Computed values

| Crystal | Symmetry | Case | measured | Functional | Remark | Result |
|---|---|---|---|---|---|---|
| Li2Fe2TeO6 | C2/m | - | - | PBE+U | - | largest local magnetic moment (spin contribution) 3.730 Bohr magnetons |
| titanium orthosilicate | Cmmm | - | - | PBEsol+U | - | m$_{h}$* (harmonic average over directions) 1.672 m0 |
| RhNiCuAl | P4mm | - | - | PBEsol | - | average volume per atom 12.2 Å^3/atom |
| Al3As2Sb | Imm2 | - | - | GW (G0W0 from PBEsol) | - | computed direct gap E$_{g}$,dir 1.657 eV |
| Sc2InN3 | P-3m1 | - | - | LDA | without LO-TO splitting | maximum zone-center phonon frequency (no LO-TO splitting) 630 1/cm |
| InGaSb2 | Cm | - | - | optB86b-vdW | - | DOS within ~0.2 eV of E$_{F}$ 0.403 states/eV per atom; mean Fermi velocity ⟨v$_{F}$⟩ 8.946 10⁵ m/s |
| Al$_{2}$PAs | Pmn2$_{1}$ | - | - | PBE | - | computed direct gap E$_{g}$,dir 1.520 eV |
| ditantalum pentoxide | Cmmm | - | Ta2O5 (phase not stated): band gap 4.2 eV (300 K) | PBEsol | - | computed band-gap energy 2.10 eV |
| FePdOSe | Pm | - | - | LDA | - | theoretical density 8.331 g cm⁻³; average nearest-neighbor distance 2.020 Å; a 5.032 Å; unit-cell edge length b 2.980 Å; unit-cell edge length c 7.038 Å; conventional-cell β 103.7 degrees |
| Re$_{2}$SSe$_{3}$ | - | nanosheet, same cell size and shape as W$_{2}$SSe$_{3}$ | - | WC | - | DOS within ~0.2 eV of E$_{F}$ 0.357 states/eV per atom |
| BiAlO3 | R3m | +2.4% biaxial strain in the (0001) plane, other dimensions held | - | r²SCAN | - | average nearest-neighbor distance 1.955 Å |
| HfTa$_{3}$C$_{4}$ | C2/m | - | - | PBEsol | - | average volume per atom 11.2 Å^3/atom |
| anti-Ruddlesden–Popper Ba$_{4}$As$_{2}$O | I4/mmm | under biaxial strain of +2.4% in the (100) plane, other dimensions fixed | - | HSE06@PBE | - | computed band-gap energy 1.29 eV |
| BaPSe$_{3}$ | P2$_{1}$/c | same cell size and shape as BaPS$_{3}$ | - | PBEsol | - | average nearest-neighbor distance 2.388 Å; average Se-site bond length (first coordination sphere) 2.183 Å |
| Ti$_{3}$AlN | Pm$\bar{3}$m | [110] axis strained uniaxially by +3% | - | SevenNet-l3i5 (machine-learned potential) | - | strain energy E$_{s}$ 6.434 meV per atom; axial stress under uniaxial loading (tensile positive) 4.786 GPa |
| CdZn$_{5}$SeTe$_{5}$ | P3m1 | - | - | PET-OMAD-S (machine-learned potential) | - | average volume per atom 28.0 Å^3/atom |
| ordered In0.25Ga0.25Al0.5N | I-42m | - | - | PBE | - | a 4.604 Å; unit-cell edge length c 9.141 Å; theoretical density 5.048 g cm⁻³; average nearest-neighbor distance 1.959 Å; min. Ga–1NN distance 1.972 Å; first-shell Ga bond distance (max.) 1.972 Å |
| Pt$_{3}$NiGe$_{2}$Si$_{2}$ | Pm | - | - | SevenNet-l3i5 (machine-learned potential) | - | G$_{H}$ 30.32 GPa; VRH-averaged elastic modulus E 85.40 GPa; Voigt-Reuss-Hill Poisson ratio ν$_{VRH}$ 0.408; polycrystalline longitudinal sound velocity 4.138 km/s; S-wave velocity of the polycrystalline material 1.628 km/s; Debye temperature from elastic constants 221.1 K |
| GeSn$_{2}$N$_{4}$ | P2$_{1}$/m | - | - | MACE-MPA-0 (machine-learned potential) | - | formation energy 0.14 eV atom⁻¹ |
| Hf$_{2}$ZrS$_{2}$Se$_{4}$ | - | nanosheet, in-plane ε$_{xx}$ = ε$_{yy}$ = +1% | - | PBEsol | - | CBM depth below vacuum 5.19 eV |
| Au$_{2}$P$_{3}$ | C2/m | at p = 1.5 GPa | Au2P3 (C2/m) at ambient pressure: volume 18.77 Å³/atom (diffraction) | LDA | - | average volume per atom 17.9 Å^3/atom |
| GeBiSbTe4 | P2 | -2.4% (001) biaxial strain | - | LDA | - | strain energy E$_{s}$ 6.028 meV per atom; average in-plane normal stress (+ tensile, − compressive) -1.243 GPa |
| Ba2CuB6O12 | R-3 | - | - | PET-OMat-S (machine-learned potential) | without LO-TO splitting | maximum zone-center phonon frequency (no LO-TO splitting) 1478 1/cm |
| KSrZrNbO6 | P4/nmm | +0.75% biaxial strain in the (001) plane | - | r²SCAN | - | strain component in the direction normal to (001) -0.322 % |